Task: estimate the PET-OMAD-S (machine-learned potential) result for marcasite-type osmium diphosphide in Pnnm.
Answer: volume 14.6 Å³ per atom
In the lab, OsP2 (Pnnm) shows a volume of 14.64 Å³/atom (diffraction).

Task: estimate the GGA-PBE result for kotulskite (palladium monotelluride) in P6_3/mmc (1 GPa).
Answer: lowest optical phonon at the zone centre (negative if imaginary) 74.30 cm⁻¹

Task: estimate the vdW-DF-cx result for InBNSb in R3m.
Answer: density of states within about 0.2 eV of the Fermi level 0.133 states/eV per atom

Q: What does r²SCAN give for HfZrTiN3 in I4mm?
A: The calculated band gap is 0.00 eV.

Task: estimate the GGA-PBE result for Al3P2As in I-4m2.
Answer: hole mass (harmonic mean over directions) 0.313 m_e

Task: estimate the GGA-PBEsol result for rock-salt SnAs in Fm-3m.
Answer: bulk modulus 74 GPa

Q: What does HSE06@PBE give for B3N2P in I-4m2?
A: The calculated band gap is 2.15 eV.

Q: What does GGA-PBE give for 2H-copper indium oxide (4 GPa)?
A: The calculated smallest direct gap is 0.848 eV.

Task: estimate the GGA-PBE result for PtAg in P4/mmm.
Answer: volume 16.6 Å³ per atom

Task: estimate the PET-OMAD-S (machine-learned potential) result for cadmium thiogallate (CdGa2S4) (1.5 GPa).
Answer: shear modulus (Hill average) 23.15 GPa, Young's modulus (Hill average) 59.50 GPa, elastic constant C11 65.62 GPa, elastic constant C12 30.78 GPa, elastic constant C13 39.96 GPa and elastic constant C33 63.83 GPa

Q: What does GGA-PBEsol give for TiRhIrAl in P4mm?
A: The lowest optical phonon at the zone centre (negative if imaginary) is 125.4 cm⁻¹.

Q: What does GGA-PBEsol give for Ga2AlP2Sb in Cm?
A: The mean electron mass is 0.23 electron masses.